Task: estimate the BEEF-vdW result for Cu2CdSiS2Te2 (C2) (+1% uniaxial strain along [001]).
Answer: volume 24.4 Å³/atom

Q: What does r²SCAN give for AlGaTe5 (I-4)?
A: The volume is 33.0 Å³/atom.

Task: estimate the r²SCAN result for Al2Cu2HfPd2Zr (P-4m2).
Answer: volume 15.7 Å³/atom

Q: What does GGA-PBEsol give for CdK2Se4Si (I-42m)?
A: The volume is 31.5 Å³/atom.

Task: estimate the OFR2 result for Ag2In2SSe3 (Pm) ([010] axis strained uniaxially by +2%).
Answer: volume 26.8 Å³/atom

Q: What does HISS give for BCa2Co2Si (Immm)?
A: The volume is 17.4 Å³/atom.

Task: estimate the r²SCAN result for Hf2Mo (Cmcm) ([010] axis strained uniaxially by +1%).
Answer: volume 19.8 Å³/atom

Task: estimate the rVV10 result for CdI2-type tin diselenide (remark: doubtful: it relaxed to a cell whose proportions differ from the given one's by over 8%).
Answer: volume 27.0 Å³/atom
Experimentally, it has a volume of 25.64 Å³/atom (diffraction).

Task: estimate the HSE result for CuIn2LiSe2Te2 (Fmm2).
Answer: volume 28.4 Å³/atom

Q: What does MACE-MPA-0 (machine-learned potential) give for YAl (Cmcm)?
A: The volume is 24.3 Å³/atom.

Q: What does LDA give for HgLi2Te2 (I4/mmm)?
A: The volume is 27.6 Å³/atom.

Q: What does r²SCAN give for Ag2GaZn (I-4m2)?
A: The volume is 16.2 Å³/atom.

Task: estimate the GGA-PBEsol result for InO2Ti4Zn (P-6m2).
Answer: volume 13.3 Å³/atom

Task: estimate the SevenNet-l3i5 (machine-learned potential) result for As2Mg2PSbSi2 (C2).
Answer: volume 24.8 Å³/atom

Task: estimate the PET-MAD-S 1.6+D3(BJ) (machine-learned potential) result for Ca2Cl5Rb (Immm).
Answer: volume 26.6 Å³/atom

Task: estimate the r²SCAN result for In5PAsSb3 (Imm2) (at 1 GPa).
Answer: volume 31.2 Å³/atom